Computed values

MgRh2Al (P4/mmm) by HISS → volume 14 Å³ per atom
PtPd2In3 (P4/mmm) by HSEsol+SOC → volume 17 Å³ per atom
ZrNb3 (Fm-3m) by TPSS → volume 19 Å³ per atom
GaAl2BAs4 (P3m1) by r²SCAN → volume 21 Å³ per atom
GeSiC2 (P-6m2), uniaxial [11-20] strain of +0.5% by r²SCAN+rVV10 → volume 15 Å³ per atom
HfSH2 (R-3m) by PET-OMAD-S+D3(BJ) (machine-learned potential) → volume 11 Å³ per atom
In3GaP2Sb2 (R3m) by r²SCAN → volume 29 Å³ per atom
LuYO4 (Cm) by BLYP → volume 13 Å³ per atom
CsLiZnS2 (I-4m2) by GGA-PBEsol → volume 22 Å³ per atom
CdHg2SeTe2 (I-4m2) by r²SCAN → volume 33 Å³ per atom
Ba2SH2 (P-3m1), at 8 GPa by GGA-PBEsol → volume 21 Å³ per atom
L10 AuCu, uniaxial [110] strain of +2% by GGA-PBEsol → volume 14 Å³ per atom; vs measured: unstrained AuCu (P4/mmm): volume 14.39 Å³/atom (diffraction)
MgZr2Ta (Cmmm) by BEEF-vdW → volume 22 Å³ per atom
Zr6GaAl (P-6m2) by vdW-DF-cx → volume 20 Å³ per atom
Cd3Zn2Te5 (R3m) by GGA-PBEsol → volume 32 Å³ per atom
Ba2Zn4Al2SiGe (Amm2) by r²SCAN → volume 22 Å³ per atom